SnTiGe2Te2 (P4mm), +2.4% uniaxial strain along [001] / DFT-r2SCAN (remark: without LO-TO splitting) / highest Γ-point phonon frequency: 214 cm⁻¹
ordered PbS0.8Se0.2 (R3m, no. 160), lattice parameters set to Hg5S4Se values / MACE-MPA-0 (machine-learned potential) (remark: without LO-TO splitting) / highest Γ-point phonon frequency: 314 cm⁻¹
MnO (P42/mmc) / DFT-r2SCAN (remark: not the ground state; without LO-TO splitting) / highest Γ-point phonon frequency: 484 cm⁻¹; vs measured: MnO (antiferromagnetic, rhombohedrally distorted rocksalt, Fm-3m): highest zone-centre phonon 292 cm⁻¹ (single crystal, 5 K, far-infrared reflectivity)
beta-copper aluminum oxide / DFT-r2SCAN (remark: without LO-TO splitting) / highest Γ-point phonon frequency: 830 cm⁻¹; vs measured: CuAlO2 (delafossite, R-3m): highest zone-centre phonon 767 cm⁻¹ (powder, Raman spectroscopy)
BeCu2BrCl3 (Cm), -1.6% biaxial strain in the (010) plane / PET-OMat-S (machine-learned potential) (remark: without LO-TO splitting) / highest Γ-point phonon frequency: 531 cm⁻¹
CaMoAsO6 (P312, no. 149) / DFT-HSE06 (remark: without LO-TO splitting) / highest Γ-point phonon frequency: 758 cm⁻¹
HfTa2C3 (Immm, no. 71) / DFT-HSE06 (remark: without LO-TO splitting) / highest Γ-point phonon frequency: 670 cm⁻¹
SrPbSO6 (P312, no. 149) / DFT-PBEsol (remark: without LO-TO splitting) / highest Γ-point phonon frequency: 694 cm⁻¹
La2MnCoSi6 (Amm2, no. 38), ε_biax = -2.25% in the (001) plane, all other strains zero / MACE-MPA-0 (machine-learned potential) (remark: without LO-TO splitting) / highest Γ-point phonon frequency: 361 cm⁻¹
CdPbSn2S3Se (Pm, no. 6), lattice parameters set to PbGeSn2S3Se values / DFT-PBEsol (remark: without LO-TO splitting) / highest Γ-point phonon frequency: 225 cm⁻¹
YRhIn2 (Cmcm, no. 63), (100) biaxial strain, ε = +1.6% / DFT-HSE06 (remark: without LO-TO splitting) / highest Γ-point phonon frequency: 176 cm⁻¹
Si2CGe (Fmm2, no. 42), uniaxial [001] strain of -1.6% / DFT-r2SCAN (remark: without LO-TO splitting) / highest Γ-point phonon frequency: 698 cm⁻¹
In4NP3 (Amm2, no. 38) / DFT-r2SCAN (remark: without LO-TO splitting) / highest Γ-point phonon frequency: 450 cm⁻¹
LuSbO4 (I41/a, no. 88), lattice parameters set to LaSbO4 values / MACE-MPA-0 (machine-learned potential) (remark: without LO-TO splitting) / highest Γ-point phonon frequency: 608 cm⁻¹
nickel disilicide (Fm-3m, no. 225), (110) biaxial strain, ε = +2.25% / optPBE-vdW (remark: without LO-TO splitting) / highest Γ-point phonon frequency: 305 cm⁻¹
ordered Ta0.5Nb0.5SbO5 (Amm2, no. 38) / DFT-PBEsol (remark: without LO-TO splitting) / highest Γ-point phonon frequency: 955 cm⁻¹